First-principles data

Q: What does r2SCAN+rVV10 give for Sn(100) in contact with ZrN(001) (rock salt type)?
A: The interfacial cleavage energy is 1.60 J/m^2, the work of adhesion (capped at twice the metal surface energy) is 1.19 J/m^2, the Young–Dupré contact angle is 0 deg and the interfacial distance is 2.75 angstrom.

Q: What does r2SCAN+rVV10 give for cubic Cu3NbS4(110) covered by orthorhombic ScSi(010) (remark: this method failed a lab check: work of separation)?
A: The work of separation (WoS) is 1.30 J/m^2.

Task: estimate the r2SCAN+rVV10 result for rock-salt ScBi in Fm-3m.
Answer: total magnetic moment per atom 0.00 μ_B/atom

Task: estimate the r2SCAN+rVV10 with HSE06 band edges result for the tetragonal Ti5Si4(001)/tetragonal LaOF(001) interface (remark: this method failed a lab check: a barrier's change between two metals on one substrate).
Answer: n-type Schottky barrier 2.46 eV and p-type Schottky barrier 3.94 eV

Q: What does r2SCAN+rVV10 give for I-42m Cu2WS4(001) on R-3m GeSb2Te4(0001)?
A: The work of separation (WoS) is 0.285 J/m^2, the minimum interfacial distance is 3.57 angstrom and the dipole potential step across the interface is 0.107 eV.

Task: estimate the r2SCAN+rVV10 result for Fd-3m ZnAl2O4(100) on F-43m NbFeSb(100), fit 2.
Answer: work of separation (WoS) 2.55 J/m^2, minimum interfacial distance 1.94 angstrom and dipole potential step across the interface 1.07 eV

Q: What does r2SCAN+rVV10 with HSE06 band edges give for Fm-3m Al(111) on I-42m Cu2HgGeS4(103), fit 2 (remark: this method failed a lab check: a barrier's change between two metals on one substrate)?
A: The n-type Schottky barrier is 0.0811 eV and the p-type Schottky barrier is 1.00 eV.

Task: estimate the r2SCAN+rVV10 result for rhombohedral RbLuO2(0001) covered by cubic PdAs2(110) (remark: this method failed a lab check: work of separation).
Answer: work of separation (WoS) 0.519 J/m^2

Q: What does DFT-r2SCAN give for β-pyrochlore RbOs2O6?
A: The average volume per atom is 14.4 Å³/atom.
Experiment gives it a volume of 14.34 Å³/atom (2 K, diffraction).

Task: estimate the r2SCAN+rVV10 result for cubic Cu2O(110) covered by tetragonal AgInSe2(110).
Answer: minimum interfacial distance 2.21 angstrom

Q: What does r2SCAN+rVV10 give for tetragonal Ti4O5(101) covered by hexagonal Mg(10-11), lattice match 3?
A: The work of separation (WoS) is 1.87 J/m^2, the minimum interfacial distance is 2.12 angstrom and the contact potential difference (CPD) is 0.393 eV.

Task: estimate the r2SCAN+rVV10 result for Cmce P(010) on I4/mmm Sr2ZnN2(001).
Answer: work of separation (WoS) 0.721 J/m^2, minimum interfacial distance 3.28 angstrom and dipole potential step across the interface 2.70 eV

Task: estimate the r2SCAN+rVV10 with HSE06 band edges result for cubic CaO(100) on a monoclinic Ta2O5(100) substrate.
Answer: ΔE_v (CaO relative to Ta2O5) 1.06 eV and ΔE_c (CaO relative to Ta2O5) 1.68 eV

Task: estimate the r2SCAN with HSE06 band edges result for a-HfSiO4 with a Ti3Pt overlayer (remark: a learned potential made the glass; doubtful).
Answer: p-type Schottky barrier 4.81 eV

Q: What does HSE06 with spin–orbit coupling give for In0.1875Ga0.8125Sb/Al0.25Ga0.75Sb on GaSb(001)?
A: The ΔE_c (Al0.25Ga0.75Sb relative to In0.1875Ga0.8125Sb) is 0.278 eV, the ΔE_v (In0.1875Ga0.8125Sb relative to Al0.25Ga0.75Sb) is 0.177 eV, the calculated band gap E_g of In0.1875Ga0.8125Sb is 0.425 eV and the calculated band gap E_g of Al0.25Ga0.75Sb is 0.880 eV.

Q: What does r2SCAN+rVV10 with HSE06 band edges give for hexagonal AcCl3(10-10) on a rhombohedral Al2O3(01-12) substrate?
A: The ΔE_v (AcCl3 relative to Al2O3) is 0.389 eV and the ΔE_c (AcCl3 relative to Al2O3) is -1.53 eV.